Simulation summary

Cd₃Sr₂I₁₀ [P3̄m1, trigonal] by HSE06+D3 => formation energy per atom -1.14 eV per atom
EuOs2P2 [I4/mmm] by DFT-r2SCAN => theoretical density 11.18 g cm⁻³, energy above the convex hull of competing phases -56 meV per atom, cohesive energy per atom 5.83 eV per atom, DOS(EF) 0.47 per eV per atom
FeLi₂Cl₅ [C2/c, monoclinic] by r2SCAN+U => formation energy per atom -1.53 eV per atom
TcBe₂N₃ [Cm, monoclinic], non-spin-polarized by DFT-r2SCAN => theoretical density 4.94 g cm⁻³, cohesive energy per atom 5.28 eV per atom, DOS(EF) 0.266 per eV per atom
MnCsF₄ [P4/mbm, tetragonal] by r2SCAN+rVV10 => theoretical density 4.42 g cm⁻³, cohesive energy per atom 4.35 eV per atom
AlGaCu₂Se₄ [P4̄2c, tetragonal] by DFT-r2SCAN => theoretical density 5.16 g cm⁻³, energy above the convex hull of competing phases 7 meV per atom, cohesive energy per atom 3.70 eV per atom
Fe2Co4SiAs [P4/mmm] by DFT-r2SCAN => theoretical density 8.15 g cm⁻³, energy above the convex hull of competing phases 95 meV per atom, cohesive energy per atom 4.69 eV per atom, DOS(EF) 0.32 per eV per atom
Fe₄Li₅O₉ [C2/m, monoclinic] by r2SCAN+U => atomic volume 9.1 Å3/atom
RuFe₃Li₂O₈ [Cc, monoclinic] by r2SCAN+U => formation energy per atom -1.69 eV per atom
TlCs₂Cl₃ [P3̄m1, trigonal] by r2SCAN+rVV10 => atomic volume 31.8 Å3/atom
HfFe₄N₅ [I4̄, tetragonal] by DFT-r2SCAN => theoretical density 6.68 g cm⁻³, cohesive energy per atom 5.37 eV per atom, DOS(EF) 0.333 per eV per atom
Lu2MnPd2 [P4/mbm] by DFT-r2SCAN => atomic volume 20.2 Å3/atom
PtZrGe [F4̄3m, cubic] by DFT-PBE => atomic volume 19.9 Å3/atom; vs lab value: PtZrGe (Pnma): volume 16.91 Å³/atom (295 K, diffraction)
V₂O₃F₄ [Cc, monoclinic] by r2SCAN+U => atomic volume 15.1 Å3/atom
AuTeI3 [C2/m] by r2SCAN+rVV10 => theoretical density 6.13 g cm⁻³, energy above the convex hull of competing phases 120 meV per atom, cohesive energy per atom 2.13 eV per atom
BaSb [P6̄2m, hexagonal] by r2SCAN+rVV10 => formation energy per atom -1.22 eV per atom
potassium hexahydro-closo-hexaborate (K₂B₆H₆) [Fm3̄m, cubic] by DD-r2SCANH => Eg^dir − Eg (DD-r2SCANH) 0.00 eV
BiTlOF₂ [Pm, monoclinic] by DFT-r2SCAN => atomic volume 19.2 Å3/atom
Ni3BeSi4 [R-3m] by DFT-r2SCAN => formation energy per atom -0.43 eV per atom
Cs₃I₂Cl₃ [P4/mmm, tetragonal] by DFT-r2SCAN => atomic volume 46.9 Å3/atom
Ni₂Ag₃F₇ [Cm, monoclinic] by r2SCAN+U => atomic volume 12.7 Å3/atom
Pt₂ZrSc [Amm2, orthorhombic] by DFT-r2SCAN => theoretical density 11.60 g cm⁻³, energy above the convex hull of competing phases 21 meV per atom, cohesive energy per atom 6.51 eV per atom, DOS(EF) 0.59 per eV per atom
ZnRbP [P6₃/mmc, hexagonal] by HSEsol => calculated bandgap 1.43 eV
VSi [Pnma, orthorhombic], non-spin-polarized by DFT-r2SCAN => formation energy per atom -0.22 eV per atom
Ni₇Mg₃B₂ [R3̄m, rhombohedral] by DFT-r2SCAN => atomic volume 11.6 Å3/atom
defect chalcopyrite SnHg₂Se₄ by DFT-PBE => calculated smallest direct gap 0.26 eV
CsKV2Cl6 [P-6m2] by r2SCAN+U => largest site-resolved magnetic moment 2.45 Bohr magnetons, magnetisation μ0M 0.00 T, FM stabilisation energy against the most favourable competing order -110 meV per magnetic atom
Ni₄EuB₄ [P4₂/n, tetragonal] by DFT-PBE => atomic volume 10.8 Å3/atom
Mn₂Tm₂O₇ [Fd3̄m, cubic] by r2SCAN+U => atomic volume 10.7 Å3/atom
ThFe12 [P6/mmm] by DFT-r2SCAN => atomic volume 13.5 Å3/atom
AlNa₃H₄I₂ [Cmcm, orthorhombic] by DFT-PBE => formation energy per atom -0.55 eV per atom
Cs2Ag2F13 [C2] by DFT-r2SCAN => largest site-resolved magnetic moment 0.79 Bohr magnetons, magnetisation μ0M 0.04 T, FM stabilisation energy against the most favourable competing order 0.0 meV per magnetic atom